Volume: calculated and measured

C6H3I3 (P212121). Calculations give 18.76 Å³/atom with rev-vdW-DF2, 18.46 Å³/atom with PET-MAD-S 1.6+D3(BJ) (machine-learned potential), 18.3 Å³/atom with r²SCAN+rVV10, 18.19 Å³/atom with rVV10 and 18.72 Å³/atom with r²SCAN+D3(BJ). Experiment gives 18.62 Å³/atom (161 K, diffraction).

Er2CdS4 (Fd-3m). Calculations give 24.56 Å³/atom with r²SCAN+D4, 24.1 Å³/atom with DFT (PBEsol), 25.2 Å³/atom with DFT (PBE), 24.85 Å³/atom with revTPSS and 24.88 Å³/atom with HSE06 hybrid DFT. Experiment gives 24.42 Å³/atom (diffraction).

NaGa(NH2)4 (P21/c). Calculations give 9.55 Å³/atom with r²SCAN+rVV10. Experiment gives 10.40 Å³/atom (diffraction).

C6H5O3N (P21/m). Calculations give 9.626 Å³/atom with PET-OMAD-S+D3(BJ) (machine-learned potential), 9.576 Å³/atom with r²SCAN+D3(BJ), 9.617 Å³/atom with rVV10, 9.87 Å³/atom with HSE06+D3 and 9.673 Å³/atom with r²SCAN+D3(BJ)-ATM. Experiment gives 9.91 Å³/atom (125 K, diffraction).

monoclinic LiV2(PO4)3. Calculations give 11.57 Å³/atom with r²SCAN+U. Experiment gives 11.44 Å³/atom (diffraction).

V4Zn5 (I4/mmm). Calculations give 13.75 Å³/atom with DFT (PBE), 13.73 Å³/atom with r2SCAN meta-GGA, 12.77 Å³/atom with DFT-LDA, 13.55 Å³/atom with r²SCAN+rVV10 and 13.3 Å³/atom with DFT (PBEsol). In the lab it is 14.22 Å³/atom (diffraction).

Cs3GaP2 (P21/c). Calculations give 37.01 Å³/atom with r²SCAN+rVV10. Experiment gives 37.64 Å³/atom (diffraction).

matlockite-type BaClF. Calculations give 22.87 Å³/atom with vdW-DF3-opt2, 21.74 Å³/atom with DFT-LDA, 23.98 Å³/atom with DFT (PBE), 24.34 Å³/atom with SevenNet-l3i5 (machine-learned potential) and 22.75 Å³/atom with DFT (PBEsol). Experiment gives 23.56 Å³/atom (diffraction) and 23.25 Å³/atom (diffraction).